Computed values

With Boltzmann equation in r²SCAN+rVV10, we obtain for LiGaGe<sub>2</sub>Si<sub>5</sub>As<sub>2</sub> in P31m (temperature: 300) a Tr(κ<sub>L</sub>)/3 at room temperature from DFT (r2SCAN) and the Boltzmann transport equation of 11.49 W/m·K, a lattice thermal conductivity along the least conductive direction at room temperature (dispersion-corrected r2SCAN) of 2.13 W/m·K, a κ<sub>L</sub>,max/κ<sub>L</sub>,min (r2SCAN+vdW, 300 K) of 7.6 and a mean relative phonon linewidth at room temperature (dispersion-corrected r2SCAN) of 1.4 %. Calculations on the GaSe (0001) surface in P-3m1 with r²SCAN+rVV10 yield an E<sub>vac</sub> − E<sub>VBM</sub> of 5.66 eV. In experiments on GaSe (P-6m2), the ionisation energy is 5.4 eV (ultraviolet photoemission in ultrahigh vacuum).